First-principles data

- D1a WNi4: DFT (r2SCAN) average volume per atom 11.4 A^3/atom; vs measured: volume 11.67 Å³/atom (diffraction)
- Mn2Ga5 (P4/mbm), -3% biaxial strain in the (001) plane: PET-OMat-S (machine-learned potential) strain energy per atom 24.06 meV atom⁻¹, average in-plane stress (σ_xx + σ_yy)/2 (tensile > 0) -9.064 GPa
- gamma-tungsten oxide (W18O49), -0.75% biaxial strain in the (001) plane: HSE12 average volume per atom 12.9 A^3/atom; vs measured: unstrained W18O49 (P2/m): volume 13.16 Å³/atom (diffraction)
- intermetallic CaNi2AlIn (No. 119): BEEF-vdW near-Fermi-level density of states (DOS, window half-width ≈ 0.2 eV) 0.622 states/eV per atom